Simulation summary

HSE06@PBE run on Ge3Si3N8 (space group C2), under biaxial strain of +2.4% in the (010) plane finished: calculated bandgap energy = 3.9 eV
LDA run on Co8Si3Ge (space group Pm), no spin (remark: doubtful: it includes the strain energy of another functional's geometry) finished: energy difference ΔE relative to the calculation started from ferromagnetic (FM) order = -2.99 meV per Co atom
optB88-vdW run on 2H-tungsten(IV) sulfide (space group P63/mmc), under biaxial strain of +1.5% in the (0001) plane finished: lowest zone-center optical phonon frequency (negative if imaginary) = 26.94 cm⁻¹
PET-OMAD-S (machine-learned potential) run on ferroelectric lithium metaniobate (space group R3c) finished: mean atomic volume = 11 Å^3/atom [lab value: volume = 10.55 Å³/atom (diffraction)]